First-principles data

r2SCAN+rVV10 run on Ge2TeS2 (Cc) finished: bulk modulus K = 7 GPa
r2SCAN meta-GGA run on Mn₆Ni₁₆P₇ (Fm-3m) finished: net spin moment = 0.00 μ_B/atom
r2SCAN meta-GGA run on Cu₂GeHgS₂Se₂ (C2) finished: volume = 21.5 Å³/atom
r2SCAN meta-GGA run on CuV2O6 (P-1) (remark: the magnetic order is undecided) finished: largest atom-resolved magnetic moment = 0.65 Bohr magnetons, μ_0M_s = 0.11 T, energy by which FM order is favored over the best competing order = 0.0 meV per magnetic atom; vs observed: ordered moment = 0.72 μB (for Cu, assuming one of two possible magnetic structures, extrapolated to 0 K, by neutron diffraction, on a powder)
the RPA on formation and cohesion (on r2SCAN's orbitals) run on RuTa₂W (Fm-3m) finished: cohesive energy E_coh from ACFDT-RPA = 8.08 eV atom⁻¹, RPA formation energy = -0.294 eV atom⁻¹
r2SCAN meta-GGA run on CaIr₃ (Pm-3m) finished: volume = 15.9 Å³/atom
r2SCAN+U run on AsCuO₄Tl₂ (P2₁) finished: bulk modulus K = 25 GPa
r2SCAN meta-GGA run on LiPN2 (I-42d) finished: volume = 9.3 Å³/atom; vs observed: volume = 9.31 Å³/atom (diffraction)
r2SCAN meta-GGA run on Hf2NbIn (Fm-3m), (110) surface finished: work function φ = 4.30 eV
r2SCAN+U run on Ca4MgGa8O17 (C2), no spin finished: density = 4.97 g/cm^3
r2SCAN meta-GGA run on C₃GaTa₄ (P6₃/mmc), (10-10) slab finished: surface energy σ = 2.31 J/m2
r2SCAN+rVV10 run on cubic strontium dichloride finished: modulus of elasticity in shear = 16 GPa, E = 42 GPa; vs observed: shear modulus = 16.1 GPa (fluorite)
HSE06 hybrid DFT run on BGGSe (P1) finished: net spin moment = 0.00 μ_B/atom
HSE06 hybrid DFT run on anti-ThCr2Si2-type BiGd₂O₂ finished: HSE06 bulk modulus = 72.3 GPa, shear modulus calculated with the HSE06 hybrid functional = 35 GPa, HSE06 Young's modulus = 91 GPa
r2SCAN meta-GGA run on Co₂Ni₃Se₈ (C2/m) (remark: the magnetic order is undecided) finished: largest atom-resolved magnetic moment = 0.60 Bohr magnetons, μ_0M_s = 0.03 T, abs(P(EF)) = 1 %, energy by which FM order is favored over the best competing order = -3 meV per magnetic atom
HSE06 hybrid DFT run on Ca₂IrO₆Ru (P2₁/c) finished: net spin moment = 0.30 μ_B/atom
r2SCAN, by a search for non-collinear orders run on perovskite manganese(II) titanate finished: total magnetization from a noncollinear calculation = 0.00 μB per formula unit
r2SCAN+DMFT at 600 K with a fixed double counting, paramagnetic run on Mn₃N (P6₃22) finished: Eg (DMFT, paramagnetic) = 0.0 eV, equal-time local moment from DMFT = 3.185 Bohr magnetons, local magnetic moment at long times in dynamical mean-field theory = 2.77 Bohr magnetons
r2SCAN meta-GGA run on iron monouranate (Pbcn), (130) slab finished: surface energy σ = 1.10 J/m2
the RPA on formation and cohesion (on r2SCAN's orbitals) run on NaIrF5 (C2/c) finished: cohesive energy E_coh from ACFDT-RPA = 3.58 eV atom⁻¹, RPA formation energy = -1.89 eV atom⁻¹
r2SCAN meta-GGA run on MgHgTe2 (R3m) finished: bulk modulus K = 39 GPa
G₀W₀@r2SCAN, before the exciton run on CdCsNdTe₃ (Cmcm) (remark: 4f levels left out) finished: computed G0W0 band gap without excitonic effects = 2.84 eV
derived from r2SCAN and from the RPA on the volume (on r2SCAN's orbitals) run on Cu₂GeMgTe₄ (I-42m) finished: RPA-induced shrinkage = 0.2 %
r2SCAN meta-GGA run on In₂Y₃Zn (P-3m1) finished: volume = 25.3 Å³/atom
PBEsol+DMFT at 600 K with a fixed double counting, paramagnetic run on AlRhTh (P-62m) finished: Eg (DMFT, paramagnetic) = 0.0 eV, DMFT mass enhancement = 1.02, γ per formula unit (DMFT) = 4.2 mJ/(mol K²), largest single-axis instantaneous local moment from dynamical mean-field theory = 1.23 Bohr magnetons, DMFT long-time local moment along one axis in the paramagnetic state, maximum over sites = 0.00 Bohr magnetons
r2SCAN meta-GGA run on SrCaAl2Si2N6 (P1), (001) surface finished: surface energy σ = 1.52 J/m2
HSE06 hybrid DFT run on CsN₂Nb (Fd-3m) finished: computed bandgap = 2.57 eV
r2SCAN+rVV10 run on SiSnTe₃ (P-31m), (10-13) slab finished: work function φ = 5.04 eV
r2SCAN meta-GGA run on Ge₂La₃Ni₂ (Immm), anion: Ge finished: hydrolysis energy (forming GeH₄) = -1.97 eV per H₂O
derived from the RPA on the spins' coupling (on r2SCAN+U's orbitals) run on Magnéli phase O₁₇V₉ (remark: too small to rank the orders) finished: energy gain of the best antiparallel spin arrangement over parallel alignment in the random phase approximation = -1 meV per magnetic atom
anisotropic Eliashberg theory in PBEsol run on LuMo6S8 (R-3) finished: anisotropic Eliashberg Tc = 1.9 K; vs observed: superconducting temperature = 2 K (Chevrel phase, rhombohedral)
rev-vdW-DF2 run on CaF₄In₂ (I4/mmm) finished: density = 4.69 g/cm^3, ΔE vs. competing phases = 0 meV/atom